Simulation summary

[DFT (r2SCAN)] PbGe51 (P1), (1-11) surface: surface energy = 1.0 J/m2
[r2SCAN+U] Co₂LaNaO₅ (P2₁2₁2₁): shear modulus = 50 GPa, Young's modulus = 132 GPa
[DFT (r2SCAN)] PtNi₃Ge₄ (Pm): formation energy = -0.3 eV/atom
[G₀W₀@r2SCAN] beta-VLi₃O₄: least direct gap by G0W0 from r2SCAN = 7.06 eV, excess of the least direct gap over the band gap by G0W0 from r2SCAN = 0.06 eV [measured: optical gap 3.87 eV (single crystal, UV-visible transmission edge)]
[r2SCAN+rVV10] Sn₃GaCuMgAs₆ (P2₁): shear modulus = 23 GPa, Young's modulus = 61 GPa
[RPBE] Ca6RhCu5As6 (P-62m), (11-22) surface: adsorption energy of C by RPBE = 2.78 eV
[G₀W₀@r2SCAN] Al₄In₄NiMgF₃₀ (P1̄): theoretical band gap by G0W0 = 5.48 eV
[DFT (r2SCAN)] CuNi₂Co₃Te₂ (P3m1): largest atomic moment = 2.15 μB, magnetisation = 0.00 T, size of the spin polarisation at Fermi level = 0.00 %, lead of parallel spins over the best other order = -4 meV per magnetic atom
[DFT (r2SCAN)] Ge₄TeSe₃(101̄1) slab (R3m) (remark: may be polar): surface energy = 0.3 J/m2
[DFT (r2SCAN)] PtNiO₂(0001) slab (R3̄m), slab: large: adsorption energy of H2O by r2SCAN = -0.98 eV, adsorption energy of NH3 by r2SCAN = -1.17 eV, adsorption energy of H2O less that of NH3 by r2SCAN = 0.19 eV
[DFT (r2SCAN)] Pt₂Ti₃N₂ (R3̄m) (remark: the magnetic order is undecided): magnetic moment = 0.0 μB/atom
[DFT (r2SCAN)] Mg₁₄ScY (P4/mmm): shear modulus = 27 GPa, Young's modulus = 67 GPa